Calculated properties

RbCdInCl6 (P312), (11-20) surface, 6.7 Å film by DFT-PBEsol → E_vac − E_VBM 7.48 eV
Ge₃Y₂ (#71), Yᵢ× defect, 25-atom cell, Y-rich by MS-B86bl (remark: doubtful: it includes the strain energy of another functional's geometry) → energy of formation 2.41 eV
CaZnAsCl (R-3m), sheet, 2 layers by r²SCAN+D4 → theoretical min. direct gap 1.322 eV
ferric arsenate (FeAsO₄) (#31) by DFT-PBEsol (remark: not the ground state) → formation energy -1.10 eV/atom; vs expt.: FeAsO4 (P21/c): formation enthalpy = -899 kJ/mol (298.15 K, calorimetry)
CrMo₂N₂Ta (#99) by r²SCAN+rVV10 → density of states N(E) averaged over approximately EF ± 0.4 eV 0.367 states/eV per atom, spin polarization around the Fermi energy 18.28 %, largest single-site spin moment (m_max) 2.356 Bohr magnetons
Al₈O₂₃SSc₈ (#1) by DFT-PBEsol (remark: doubtful: the cell isn't fully relaxed) → theoretical largest gap near EF 3.987 eV, theoretical energy of the lowest unoccupied state relative to the highest occupied state 3.987 eV
Sr3Zn3Cd2InGa6 (C2) by DFT-PBEsol → density of states N(E) averaged over approximately EF ± 0.4 eV 0.332 states/eV per atom
hafnium diantimonide (HfSb₂) (#140) by DFT (r2SCAN) → a 6.811 Å, length of lattice vector c 6.178 Å
BaGeLi₂O₄(1 0 0) surface (#121), 5.4 Å film by DFT-PBEsol → γ_surf 0.76 J m⁻²
In₂LaPd₈ (#2) by DFT-PBEsol (remark: doubtful: it relaxed to a cell whose proportions differ from the given one's by over 8%; without LO-TO splitting) → ω_max(Γ) 189 1/cm
MgSc₃Zn(1 1 0) surface (#63), 9.1 Å film by WC → density of states N(E) averaged over approximately EF ± 0.2 eV 1.346 states/eV per atom
Fe3In4 (C2/m) by HSE03 → density of states N(E) averaged over approximately EF ± 0.4 eV 0.282 states/eV per atom, spin polarization around the Fermi energy -6.99 %, largest single-site spin moment (m_max) 2.986 Bohr magnetons
Ti5Nb2Au (I4/mmm) by DFT (r2SCAN) → a 6.445 Å, length of lattice vector c 6.515 Å
Mo₂NbTa (#123), Hf_Ta defect, 1 in 8 by r²SCAN+SOC → density of states N(E) averaged over approximately EF ± 0.4 eV 0.736 states/eV per atom
PtSe₄Te, 2D sheet by DFT-PBEsol → E_vac − E_VBM 5.20 eV
CaN₃Ti₂(1 0 0) surface (#71), 9.9 Å film by DFT (r2SCAN) → ⟨dNN⟩ 2.020 Å, vertical distance between the film's topmost and bottommost nuclei 8.330 Å, minimum nearest-neighbour distance 1.840 Å
CeCo2Ge2 (I4/mmm), (100) surface, 8.0 Å film by DFT-PBEsol (remark: doubtful) → density of states N(E) averaged over approximately EF ± 0.2 eV 1.529 states/eV per atom, spin polarization around the Fermi energy 36.88 %
MoTa₃(1 0 0) surface (#51), 6.9 Å film by vdW-DF-cx → work function Φ 4.42 eV
AgBa₂, (100)-oriented film, about 12 Å thick, with Cd for the outermost Ag by DFT-PBEsol → ⟨dNN⟩ 3.415 Å, vertical distance between the top and bottom atoms 10.15 Å, distance from a substituted site to the nearest host atom in the film 3.514 Å
Co₃Cu₂Mo₂Rh (#21) by DFT (r2SCAN) → mean bond length at the Co site for 12-fold coordination 2.580 Å
Pt₃V(0001) surface (#194), 4.5 Å film by hybrid DFT (HSE06) → magnetic moment 0.52 μB/atom
CrPd5Te (P4/mmm), neutral Te vacancy, 28-atom cell by TASK (remark: not the ground state) → density of states N(E) averaged over approximately EF ± 0.4 eV 0.852 states/eV per atom, spin polarization around the Fermi energy 49.84 %, net magnetic moment of the simulation cell (spin only) 15.45 Bohr magnetons, largest single-site spin moment (m_max) 3.874 Bohr magnetons
GaRu₄Y₅ (#123), v_Y× defect (14-fold site), 40-atom cell by DFT (r2SCAN) (remark: doubtful: a label or description may not fit the structure that was computed) → average outward displacement of the defect's nearest neighbors -0.213 Å
In₂MgO₆Sn (#146) by MACE-MPA-0 (machine-learned potential) → volume per atom 12.3 A^3/atom
Al₂InP₃ (#9) by MACE-MPA-0+D3(BJ) (machine-learned potential) → volume per atom 22.0 A^3/atom
CuHf₄Si (#124), Zr_Hf defect, 1 in 16 by DFT (r2SCAN) → density of states N(E) averaged over approximately EF ± 0.4 eV 0.898 states/eV per atom
As₃La₈PtTe₄ (#166) by SCAN → density of states N(E) averaged over approximately EF ± 0.4 eV 0.599 states/eV per atom
BaBi₂Zn₂(101̄1) surface (#164), 10.8 Å film by r²SCAN+SOC (remark: doubtful) → work function Φ 3.38 eV
CoSb₂Y(1 0 1) surface (#129), 7.8 Å film by v2-sregTM → density of states N(E) averaged over approximately EF ± 0.2 eV 0.422 states/eV per atom, spin polarization around the Fermi energy 15.10 %, largest single-site spin moment (m_max) 1.130 Bohr magnetons
Ge₄Ti₆Zr(0001) surface (#166), 21.1 Å film by WC → work function Φ 4.45 eV
BaV3O8 (P21/m), Ga substituting for V (site 3 of 3), 1 in 12 by HSE12 (remark: doubtful) → theoretical largest gap near EF 2.355 eV
ScHfTe4 (P2/m), Zr substituting for Hf, 1 in 4 by HSE06+D3(BJ) → density of states N(E) averaged over approximately EF ± 0.4 eV 0.296 states/eV per atom